DFT results

B2 NiAl (space group Pm-3m), -2% biaxial strain in the (110) plane; DFT (PBEsol); calculated E_g: 0.00 eV; vs measured: unstrained NiAl (CsCl structure, Pm-3m): band gap = 0 eV (metallic, no gap)
monoclinic C₄Si₃Ta (space group Pm); DFT (PBEsol); maximum distance from Ta to its first-shell neighbors: 2.269 Å
trigonal Ga₂N₆Sc₃Y (space group P3m1); DFT (PBE); calculated E_g: 0.29 eV
tetragonal K₂O₆WZr (space group P4/mmm), shear strain of +4.5% between the [110] and [001] directions; DFT (PBEsol); density of states N(E) averaged over approximately E_F ± 0.2 eV: 0.097 states/eV per atom; E(ε) − E(0): 6.328 meV atom⁻¹; shear stress τ: 3.408 GPa
trigonal ordered In₁.₅Al₁.₅N₂As (space group P3m1), +1.5% biaxial strain parallel to (0001), zero out-of-plane strain; LAK; density of states N(E) averaged over approximately E_F ± 0.4 eV: 0.044 states/eV per atom
rhombohedral Ge₂N₄Sn (space group R3m); PBE0; calculated direct band gap: 2.654 eV
tetragonal CuO₄Sn₂Zn (space group P4mm); DFT (PBE); density of states N(E) averaged over approximately E_F ± 0.2 eV: 0.425 states/eV per atom; spin polarisation near the Fermi level: -9.72 %; maximum local spin moment: 0.119 μB
orthorhombic CoNiSi₂ (space group Pmc2₁); DFT (PBE); cell volume per atom: 12.0 Å3/atom
rhombohedral Co₃Ta (space group R3̄m), [0001] axis strained uniaxially by +1.5%; EAM (force field); E(ε) − E(0): 2.156 meV atom⁻¹; axial stress under uniaxial loading (tensile positive): 3.793 GPa
AuTlSe2 (space group I-4m2), +1% biaxial strain in the (001) plane, other dimensions held; r2SCAN meta-GGA; average nearest-neighbour interatomic distance: 2.729 Å; min. Se–1NN distance: 2.524 Å; maximum distance from Se to its first-shell neighbors: 2.524 Å
monoclinic CoNi₃Si₈ (space group C2/m), [010] axis strained uniaxially by +0.5%; GFN1-xTB (tight binding); cell volume per atom: 14.6 Å3/atom
orthorhombic ordered MnSe₀.₅Te₀.₅ (space group C222); HSE06 hybrid DFT; calculated E_g: 2.36 eV; vs measured: MnSe0.5Te0.5 (alloy, P63mc): band gap = 2.7 eV (film, UV-visible optical transmission)
Ge4SSe2Te (space group Pm), +2% biaxial strain in the (001) plane, other dimensions held; GW (G0W0@PBE); calculated E_g: 1.05 eV
TiO2 (space group P3221), on the lattice of GeO2; LDA+U (remark: doubtful); CBM effective mass: 2.25 mₑ; vs measured: unstrained TiO2 (anatase, I41/amd): electron mass = 1 m_e (approximate)
hexagonal Ga₂La (space group P6/mmm); DFT (PBE); density of states N(E) averaged over approximately E_F ± 0.2 eV: 0.538 states/eV per atom; Fermi-surface average of v_F: 4.696 10⁵ m/s
CaF2-type CoSi₂, [111] axis strained uniaxially by -3%; PW91; density of states N(E) averaged over approximately E_F ± 0.2 eV: 0.354 states/eV per atom; Fermi-surface average of v_F: 7.176 10⁵ m/s; axial stress under uniaxial loading (tensile positive): -7.633 GPa
monoclinic Al₂Ga₃InN₆ (space group Cm); PBE+D3(BJ); CBM effective mass: 0.20 mₑ
η2-AlCu; DFT (PBEsol); density of states N(E) averaged over approximately E_F ± 0.2 eV: 0.216 states/eV per atom
triclinic ordered Mg₂HfSi₀.₅Ge₀.₅N₄ (space group P1); DFT (PBEsol); D_calc: 5.507 g cm⁻³; average nearest-neighbour interatomic distance: 1.924 Å; cell parameter a: 5.546 Å; lattice constant b: 5.619 Å; c-axis lattice parameter: 6.730 Å; average of the 4 shortest interatomic distances from the Hf site: 2.025 Å
tetragonal CoPd (space group P4/mmm); RPBE; cell volume per atom: 13.7 Å3/atom
orthorhombic ordered Ge₀.₂₅Sn₀.₇₅O (space group Pmm2), under 4.5 GPa; r2SCAN meta-GGA; density of states N(E) averaged over approximately E_F ± 0.2 eV: 0.046 states/eV per atom
ordered Hf₀.₅Zr₀.₅Si₀.₅Ge₀.₅Te₄, two-dimensional (2D) nanosheet, uniaxial strain ε_xx = +1%, x ∥ shortest lattice vector; optB88-vdW; directional harmonic mean hole mass ⟨1/m_h*⟩⁻¹: 0.229 mₑ
V6PtPd (space group P4/mmm), -0.5% biaxial strain in the (001) plane; DFT (PBE); cell volume per atom: 13.9 Å3/atom
tetragonal ordered Ba₀.₅Sr₀.₅TiO₃ (space group P4mm), [100] axis strained uniaxially by +2.4%; rigid-ion Morse (force field) (remark: doubtful); E(ε) − E(0): 3.028 meV atom⁻¹; axial stress under uniaxial loading (tensile positive): 3.172 GPa
cubic BiMg₃ (space group Pm3̄m), fixed Mg₃Sb cell; DFT-LDA; incompressibility: 61 GPa
VN (space group F-43m); DFT (PBEsol); formation energy: -1.00 eV atom⁻¹; vs measured: VN (Fm-3m): formation enthalpy = -217.2 kJ/mol (298 K)
hexagonal CdTe, +3% equibiaxial strain in (0001); revPBE; cell volume per atom: 38.6 Å3/atom; vs measured: unstrained CdTe (F-43m): volume = 34.01 Å³/atom (diffraction)
tetragonal Al₄Co₁₅ (space group P4/mmm), -3% biaxial strain parallel to (001), zero out-of-plane strain; DFT (PBEsol); density of states N(E) averaged over approximately E_F ± 0.4 eV: 1.477 states/eV per atom; spin polarisation near the Fermi level: -53.26 %; maximum local spin moment: 1.691 μB; average in-plane stress (tensile positive): -13.67 GPa
tetragonal Mg₂N₂Sr (space group P4mm), [100] axis strained uniaxially by -1%; DFT (PBEsol) (remark: without LO-TO splitting); highest Γ-point phonon frequency: 631 cm⁻¹
PdFeCoNi (space group Pmm2); MACE-MPA-0 (machine-learned potential); formation energy: 0.02 eV atom⁻¹
HgZnTe2 (space group P3m1); DFT (PBEsol); cell volume per atom: 31.2 Å3/atom
monoclinic O₂Sn (space group P2₁); DFT (PBEsol); calculated E_g: 2.07 eV; vs measured: O2Sn (tetragonal, P42/mnm): band gap = 3.6 eV